β-Ge3N4 (P63/m) (-1.5% uniaxial strain along [1-100]) was studied in GGA-PBEsol, where its volume per atom equals 12.3 Å³ per atom.
triclinic HfCuF6 (No. 2) (+4.5% shear strain between [100] and [010]) was studied in PBE+U, where its DOS near EF (about ±0.2 eV) equals 0.533 states/eV per atom.
In the lab, KCd13 (Fm-3c) shows a volume of 23.39 Å³/atom (diffraction). Within GGA-PBEsol, KCd13 (Fm-3c) is found to have a volume per atom of 23.0 Å³ per atom.
Within LDA (VWN), tetragonal Cu2CoTi (No. 99) is found to have a Fermi-level density of states of 0.472 states/eV per atom.
Within GGA-PBEsol, trigonal Ge4SiC3 (No. 156) is found to have a DOS near EF (about ±0.2 eV) of 0.278 states/eV per atom.
Within r2SCAN+rVV10, orthorhombic molybdenum digermanide (+1% uniaxial strain along [001]) is found to have a DOS near EF (about ±0.4 eV) of 0.127 states/eV per atom.
Within PET-OMat-S (machine-learned potential), monoclinic NiPdTi2Si4 (No. 6) (remark: without LO-TO splitting) is found to have a highest-frequency Γ mode without LO–TO splitting of 364 cm^-1.
Within PBE+SOC, trigonal Ge2SbInTe5 (No. 156) is found to have a computed E_gap of 0.00 eV.
Experimentally, Ti (Im-3m) at ambient pressure has a volume of 17.68 Å³/atom (298 K, diffraction). Ti (Im-3m) (at 10 GPa) was studied in LDA, where its volume per atom equals 14.8 Å³ per atom.
tetragonal GeSb2Se4 (No. 119) (at 0.5 GPa) was studied in GGA-PBE, where its volume per atom equals 26.3 Å³ per atom.
rhombohedral GaInSSe (No. 160) (-0.8% biaxial strain in the (0001) plane) was studied in PBE+D3(BJ), where its volume per atom equals 25.0 Å³ per atom.
Within WC, tetragonal tungsten disilicide (No. 139) (-3.6% biaxial strain in the (001) plane, other dimensions held) is found to have a DOS near EF (about ±0.2 eV) of 0.092 states/eV per atom, a strain-induced change in total energy of 66.87 meV per atom and an average in-plane normal stress (+ tensile, − compressive) of -24.00 GPa.
monoclinic MoVTaO8 (No. 8) (at 2.5 GPa) was studied in r²SCAN, where its unit cell dimension a equals 19.86 Å, its lattice parameter b equals 3.727 Å, its cell length c equals 3.906 Å, its volumetric mass density equals 5.237 g cm⁻³, its mean NN distance equals 1.787 Å and its shortest bond length from O to its first coordination sphere equals 1.608 Å.
tetragonal ScAsGa4Al2N8 (No. 119) was studied in PET-OMAD-S (machine-learned potential) (remark: without LO-TO splitting), where its highest-frequency Γ mode without LO–TO splitting equals 684 cm^-1.
Within PBE+D3(BJ), trigonal Mo2W2Se7Te (No. 156) is found to have a B0 of 56 GPa.
cubic perovskite NbSrO3 (No. 221) was studied in rSCAN (remark: doubtful), where its DOS near EF (about ±0.2 eV) equals 0.242 states/eV per atom.